DFT results

When unstrained BaTiO3 (P4mm) is measured, the volume is 12.85 Å³/atom (diffraction). tetragonal perovskite BTO (under uniaxial strain of -2% in the [100] direction) was studied in DFT-PBEsol, where its cell volume per atom equals 12.6 Å³/atom.

Within AM05, KCo$_2$Zn$_9$ [P6/mmm, hexagonal] (6 GPa) is found to have a cell volume per atom of 13.7 Å³/atom.

ZrTi$_3$Nb$_2$N$_6$ [P4/mmm, tetragonal] (under uniaxial strain of +3% in the [100] direction) was studied in DFT-PBEsol, where its cell volume per atom equals 10.3 Å³/atom.

Experiment gives Cu (Fm-3m) a volume of 11.49 Å³/atom (180 K, diffraction). Within EAM (force field), hcp copper is found to have a cell volume per atom of 12.0 Å³/atom.

Ti$_3$GeO$_8$ [P2/m, monoclinic] was studied in MACE-MPA-0 (machine-learned potential), where its cell volume per atom equals 10.4 Å³/atom.

Within PET-MAD-S 1.6 (machine-learned potential), WMoGeSi$_3$ [Cm, monoclinic] (under biaxial strain of +2% in the (001) plane) is found to have a cell volume per atom of 14.1 Å³/atom.

ordered MgS$_{0.5}$Se$_{0.5}$ [P3m1, trigonal] was studied in r2SCAN+D3(BJ), where its cell volume per atom equals 24.1 Å³/atom.

Within PET-OMat-S (machine-learned potential), Ni3SeO6 [R3] is found to have a cell volume per atom of 10.1 Å³/atom.

ordered Ga$_{0.75}$Al$_{0.25}$N [P3m1, trigonal] (under uniaxial strain of -1% in the [0001] direction) was studied in DFT-PBE, where its cell volume per atom equals 11.4 Å³/atom.

ZrTaC$_2$ [Imma, orthorhombic] was studied in PW91, where its cell volume per atom equals 12.1 Å³/atom.

As measured, Y3TaO7 (C2221) at ambient pressure has a volume of 13.17 Å³/atom (diffraction). Y$_3$TaO$_7$ [Cmcm, orthorhombic] (8 GPa) was studied in PET-OMat-S+D3(BJ) (machine-learned potential), where its cell volume per atom equals 12.6 Å³/atom.

Within DFT-PBEsol, TaW$_4$ [R$\bar{3}$m, rhombohedral] is found to have a cell volume per atom of 15.9 Å³/atom.